Simulation summary

When beta-moly disilicide (under uniaxial strain of +1.6% in the [1-100] direction) is calculated with PET-OMAD-S (machine-learned potential) (remark: without LO-TO splitting), the highest optical phonon frequency at Γ is 405 cm-1. Experiment gives unstrained MoSi2 (I4/mmm) a highest zone-centre phonon of 440 cm⁻¹ (Raman scattering).

We ran DFT (PBEsol) on rhombohedral WCo₂Ni₂Si₇ [R3m] and found that its a-axis lattice constant is 3.774 angstrom, its cell length c is 38.25 angstrom, its density is 6.502 g cm⁻³, its mean nearest-neighbor separation is 2.311 angstrom, its smallest first-neighbour distance of tungsten is 2.332 angstrom and its longest W bond length in the first coordination shell is 2.737 angstrom.